Calculated properties

HfSe2 [P63mc]; r2SCAN+rVV10; cell volume per atom: 25.6 Å³/atom
TiPtHg [P4/nmm]; r2SCAN+SOC; cell volume per atom: 17.6 Å³/atom
TaMoAs₂ [Imm2], (100)-plane biaxial strain: +2%; r2SCAN; cell volume per atom: 17.2 Å³/atom
InGa₃P₄ [Pm], at p = 3 GPa; r2SCAN+D3(BJ)-ATM; cell volume per atom: 20.6 Å³/atom
SC16 GaAs, +2% uniaxial deformation along [001]; PBEsol; cell volume per atom: 21.0 Å³/atom; vs measured: unstrained GaAs (F-43m): volume 22.59 Å³/atom (diffraction)
MgIn₂Se₄ [P4̄2m]; LDA; cell volume per atom: 26.6 Å³/atom
Mg₂Ni₄AsP₃ [Amm2]; r2SCAN; cell volume per atom: 13.7 Å³/atom
Ti₂Pt₂S₃Se₅ [Pm], +0.75% uniaxial deformation along [001]; optB88-vdW; cell volume per atom: 21.7 Å³/atom
Cs₂PbClI₄Br [I4mm]; PET-OMat-S (machine-learned potential) (remark: doubtful: it relaxed to a cell whose proportions differ from the given one's by over 8%); cell volume per atom: 45.4 Å³/atom
CsCuS [Cmcm], +2.4% uniaxial deformation along [010]; PET-OMat-S (machine-learned potential); cell volume per atom: 34.7 Å³/atom
SrPdSb [P6̄m2]; r2SCAN; cell volume per atom: 27.1 Å³/atom
pyrite-type MgTe₂; rMS-RPBEl; cell volume per atom: 30.1 Å³/atom; vs measured: volume 28.89 Å³/atom (diffraction)